Computed values

delafossite ScAgO2 (R-3m) | HSEsol | calculated band gap: 3.59 eV [measured: optical gap = 3.8 eV (powder, diffuse reflectance)]
LaCo2B2 (lanthanum cobalt boride) (I4/mmm) | DFT (PBE) | calculated band gap: 0.00 eV [measured: band gap = 0 eV (metallic, no gap)]
LaZn3Si2 (lanthanum zinc silicide) (P6/mmm), P63/mcm symmetry prior to optimization | DFT (PBEsol) | calculated band gap: 0.00 eV
Al3PAsSb (Cm), +4.5% biaxial strain in the (001) plane | PBE0 | calculated band gap: 2.15 eV